Calculations on RbZn₄P₃ (rubidium zinc phosphide) [R-3m] with DFT-PBEsol yield a C33 of 88.92 GPa, a C44 of 26.14 GPa, a νH of 0.251, a longitudinal acoustic velocity (polycrystalline average) of 4.732 km s⁻¹, a transverse sound velocity vt of the polycrystalline aggregate of 2.730 km s⁻¹ and a Debye temperature derived from elastic moduli of 332.7 K.

With DFT-r2SCAN, we obtain for Ra₃Sr₂CaSe₃Te₃ [Cm] an average volume per atom of 38 Å3/atom.

Calculations on K₃La₂YTe₆ (potassium lanthanum yttrium telluride) [C2/m] with DFT (LDA) yield a hole effective mass (harmonic mean over directions) of 0.391 m₀ and a ΔH_mix relative to KLaTe₂ (R-3m) and KYTe₂ (R-3m) of 4.421 meV atom⁻¹.

With DFT-PBEsol, we obtain for VNi₅ intermetallic [Cmmm] (remark: without LO-TO splitting) a highest optical phonon frequency at Γ of 289 1/cm.

Calculations on ScAg₂Si₂ (scandium silver silicide) [I4/mmm] with DFT (LDA) yield an electronic density of states near the Fermi level (within about 0.2 eV) of 0.291 states/eV per atom.

Calculations on ZrRh₃ intermetallic [R-3m] with DFT-HSE06 yield an average volume per atom of 15 Å3/atom. As measured, ZrRh3 (Pm-3m) has a volume of 15.06 Å³/atom (diffraction).

Calculations on Sc₂S₂Te [Immm] (biaxial ε∥ = +4.5%, (100) plane) with DFT-PBEsol yield an average volume per atom of 26 Å3/atom.

Calculations on GaGeO₃ [P-31m] (fixed GaSiO₃ cell) with DFT-HSE06 yield a calculated lowest direct band-gap energy E_dir of 5.188 eV.

With DFT-PBEsol, we obtain for MgCd₂Sn intermetallic [P4/mmm] an electronic density of states near the Fermi level (within about 0.2 eV) of 0.381 states/eV per atom, an isotropic shear modulus μ (Hill approximation) of 12.90 GPa, an E_VRH of 35.84 GPa, a C11 of 82.43 GPa, a C12 of 40.65 GPa and a C13 of 41.86 GPa.

Calculations on Pb4S3Se [R3m] with DFT-PBEsol yield an enthalpy of formation of -0.4 eV per atom.

Calculations on InGa₂Al₂Sb₅ (indium gallium aluminum antimonide) [I-4m2] with DFT-r2SCAN yield an average electron effective mass of 0.06 m₀.

Calculations on scheelite SrWO4 [I41/a] (-1.6% uniaxial strain along [110]) with DFT-PBEsol yield a total (electronic + ionic) dielectric constant of 10. As measured, unstrained SrWO4 (scheelite, I41/a) has a static permittivity of 8.1 (ceramic, microwave frequency).